C6H2F4 (P21/c, no. 14) by rVV10 -> volume 10.9 Å³ per atom; vs expt.: volume = 11.81 Å³/atom (173 K, diffraction)
C6H4BBrO2 (C2/c, no. 15), -0.75% biaxial strain parallel to (001) by rVV10 -> volume 11.4 Å³ per atom; vs expt.: unstrained C6H4BBrO2 (C2/c): volume = 12.09 Å³/atom (120 K, diffraction)
In5B3As5Sb3 (R3m) by PBEsol -> volume 24.5 Å³ per atom
C6H9BrN2Se2 (C2/c, no. 15) by r²SCAN+D3(BJ) (remark: doubtful: the cell isn't fully relaxed) -> volume 11.9 Å³ per atom
BaCu2SnS4 (I222), at 2 GPa by HSE06 -> volume 23.0 Å³ per atom
tin iron hydride SnFeH (Pmma, no. 51) by r2SCAN (remark: doubtful) -> volume 12.8 Å³ per atom
Fe5CoPt6 intermetallic (Immm, no. 71) by r2SCAN -> volume 13.8 Å³ per atom
Li2HPS4 (P1, no. 1), uniaxially strained by -3% along [100] by HSE06 -> volume 19.0 Å³ per atom
Ag2Cu4Pt intermetallic (Imm2, no. 44), uniaxially strained by +2.4% along [100] by PBEsol -> volume 13.5 Å³ per atom
ordered Ta0.2Nb0.8C (R-3m, no. 166), under an applied pressure of 6 GPa by rev-vdW-DF2 -> volume 10.9 Å³ per atom
Ni3Mn3Ga2 (Pmmm) by MACE-MPA-0 (machine-learned potential) (remark: not the ground state; doubtful: it relaxed to a cell whose proportions differ from the given one's by over 8%) -> volume 12.7 Å³ per atom
CdPb3Se2Te2 (R-3m, no. 166), +1.5% biaxial strain parallel to (11-20) by PET-MAD-S 1.6 (machine-learned potential) -> volume 30.7 Å³ per atom
ordered Ba0.5Sr0.5Ni3 (R-3m, no. 166), under an applied pressure of 4 GPa by PBEsol -> volume 17.3 Å³ per atom
α-PbO (P4/nmm), -1% uniaxial strain along [100] by LDA -> volume 19.0 Å³ per atom; vs expt.: unstrained PbO (P4/nmm): volume = 19.83 Å³/atom (295 K, diffraction)
FePt6Ni intermetallic (P4/mmm, no. 123), +3% biaxial strain parallel to (001) by MACE-MPA-0 (machine-learned potential) -> volume 15.1 Å³ per atom
indium aluminum phosphide In2AlP3 (C2/m, no. 12), +1.5% biaxial strain parallel to (001) by r2SCAN -> volume 20.1 Å³ per atom
MgZnLa2Al2 intermetallic (Immm, no. 71) by SOGGA -> volume 23.8 Å³ per atom
NiAl3 intermetallic (Pmmm, no. 47), -1.6% biaxial strain parallel to (001) by PBEsol -> volume 13.8 Å³ per atom
RbNCO (R3m, no. 160) by PET-MAD-S 1.6 (machine-learned potential) -> volume 23.0 Å³ per atom
Hg5S3Se2 (Cm), +0.8% uniaxial strain along [010] by PBEsol -> volume 26.8 Å³ per atom
CsGeO6Cl (P312) by HSE06 -> volume 14.6 Å³ per atom
Ca4Au4AlCd intermetallic (Pmmm, no. 47) by r2SCAN -> volume 23.9 Å³ per atom
rock-salt TaC (Fm-3m, no. 225) by BLYP -> volume 11.6 Å³ per atom; vs expt.: volume = 11.04 Å³/atom (diffraction)
MgZn5O6 (C222), -0.8% biaxial strain in the (010) plane by PBEsol -> volume 11.8 Å³ per atom